DFT results

Within DFT (r2SCAN), MgCdHg2S4 (space group Pmm2) is found to have a heat of formation of -0.70 eV atom⁻¹.
Within DFT (PBEsol), Cd₃ZnS₄ (space group R3̄m, No. 166) (remark: doubtful: the gap is so narrow that the bands may be crossed or inverted) is found to have a computed direct band gap of 0.080 eV.
Within HSE06+D3(BJ), HfS₂O₆ (space group P3̄m1, No. 164) is found to have a computed band gap Eg of 5.60 eV.
Within DFT (PBEsol), Sc₄As₂SbSe (space group P2/m, No. 10) (biaxial ε∥ = +3.6%, (001) plane) is found to have a volume of 21.8 A^3/atom.
Cs₂NaScCl₆ double perovskite (space group Fm3̄m, No. 225) (biaxial ε∥ = -1%, (001) plane) was studied in DFT (PBEsol) (remark: doubtful), where its hole effective mass (harmonic mean over directions) equals 1.609 m0.
TaV₇ (space group I4/mmm, No. 139) ([001], [100] shear strain component = +4.5%) was studied in HSE12s+SOC, where its mean density of states in a window of roughly ±0.2 eV centred on EF equals 1.331 states/eV per atom.
Within DFT (PBEsol), CoIr₄Zn (space group P4/mmm, No. 123) (same cell size and shape as CoPt₄Zn) (remark: doubtful) is found to have a magneto-crystalline anisotropy energy per atom (positive values indicate an easy axis) of 0.262 meV atom⁻¹ and a Ku of 3.005 MJ/m³.
Within DFT (PBEsol), HfCo4Al5 (space group P4/mmm) is found to have a volume of 12.6 A^3/atom.
Within r2SCAN+rVV10, Cs₂NiH₅ (space group P4/mmm, No. 123) is found to have a computed band gap Eg of 0.00 eV.
TaVAl₆ (space group Cmmm, No. 65) (biaxial ε∥ = +2%, (010) plane) was studied in DFT (PBEsol), where its computed band gap Eg equals 0.00 eV.
MgZn₅S₆ (space group C222, No. 21) (-3% uniaxial deformation along [001]) was studied in mBJ, where its electron band mass equals 0.28 m0.
BaCuAlH₆ (space group F4̄3m, No. 216) was studied in DFT-LDA, where its volume equals 11.2 A^3/atom.
Within r2SCAN+rVV10, CuAgC₄N₆ (space group Amm2, No. 38) is found to have a computed direct band gap of 2.451 eV.
Ti₂TaC (space group P6₃/mmc, No. 194) was studied in HSE03, where its volume equals 14.2 A^3/atom.
RbKCdO₂ (space group I4mm, No. 107) (biaxial ε∥ = -1.5%, (001) plane) was studied in hybrid DFT (HSE06), where its onset of the high-absorption region (α ≥ 10/μm) equals 4.204 eV, its R at 589 nm equals 8.044 %, its real refractive index (589 nm) equals 1.792, its Im(ñ) at 589 nm equals 0.000, its real refractive index (193 nm) equals 1.807 and its Im(ñ) at 193 nm equals 0.925.
Sc₂In₃AlN₆ (space group P3m1, No. 156) (biaxial ε∥ = +1.2%, (0001) plane) was studied in PET-MAD-S 1.6 (machine-learned potential), where its volume equals 11.6 A^3/atom.
AgNaIn₂Te₄ (space group I4̄2m, No. 121) was studied in DFT-LDA (remark: doubtful: it includes the strain energy of another functional's geometry), where its heat of formation equals -0.31 eV atom⁻¹.
Within DFT (PBEsol), Ca4Pd3Zn (space group Pmm2) is found to have a mean density of states in a window of roughly ±0.2 eV centred on EF of 0.487 states/eV per atom.
Within BEEF-vdW, Lu₂PN₂ (space group I4/mmm, No. 139) is found to have a heat of formation of -0.63 eV atom⁻¹.
Within DFT (r2SCAN), Mn₂GeSe₄ (space group I4̄2m, No. 121) (-1.6% uniaxial deformation along [001]) (remark: doubtful: it relaxed to a cell whose proportions differ from the given one's by over 8%) is found to have a volume of 26.4 A^3/atom. In the lab, unstrained Mn2GeSe4 (Pnma) shows a volume of 23.35 Å³/atom (diffraction).
Within PET-OMat-S (machine-learned potential), Pd₇Sn₃ (space group C2/m, No. 12) (biaxial ε∥ = +1%, (001) plane) is found to have an E_strained − E_unstrained of 1.618 meV atom⁻¹ and an avg. in-plane stress (+ = tension) of 1.519 GPa.
Within SevenNet-l3i5+D3(BJ) (machine-learned potential), Zn₂HgTe₃ (space group P1, No. 1) (-1.2% uniaxial deformation along [001]) is found to have a volume of 27.1 A^3/atom.
TaMoRu₃Co₃ (space group P4̄m2, No. 115) ([100], [001] shear strain component = +2.25%) was studied in PET-OMat-S (machine-learned potential), where its E_strained − E_unstrained equals 3.428 meV atom⁻¹ and its shear stress component equals 3.667 GPa.
Within PET-OMat-S (machine-learned potential), MgCd₂Zn₃Te₆ (space group Cm, No. 8) is found to have a volume of 32.6 A^3/atom.
LiRa₂ReO₆ (space group Fm3̄m, No. 225) was studied in DFT (PBEsol) (remark: without LO-TO splitting), where its highest Γ-point phonon frequency equals 782 cm⁻¹.
Within DFT (PBEsol), Pb₂SO (space group Pmma, No. 51) is found to have a volume of 21.1 A^3/atom.
Within DFT (PBEsol), Rh₅Ni₃ (space group Cmmm, No. 65) is found to have a volume of 12.5 A^3/atom.
Within HSE06+D3(BJ), YBrClI (space group P1̄, No. 2) (+0.5% uniaxial deformation along [010]) is found to have a computed direct band gap of 3.633 eV.
MgLa2MoO6 (space group R-3) was studied in DFT (r2SCAN), where its volume equals 12.5 A^3/atom.
SnGe₄Pb (space group P3m1, No. 156) was studied in DFT (r2SCAN), where its density equals 6.137 g/cm3, its mean nearest-neighbour distance equals 2.572 angstrom, its lattice constant a equals 4.277 angstrom, its lattice parameter c equals 10.53 angstrom and its ⟨d⟩ from the Pb site to its 4 NNs equals 2.686 angstrom.
InPd₄BiSb₂ (space group Cm, No. 8) (ordered variant in Imm2) was studied in BEEF-vdW, where its mean density of states in a window of roughly ±0.4 eV centred on EF equals 0.467 states/eV per atom.
TlInMnSnI₆ (space group R3, No. 146) was studied in DFT (PBEsol), where its magnetic moment per atom equals 0.50 Bohr magnetons per atom.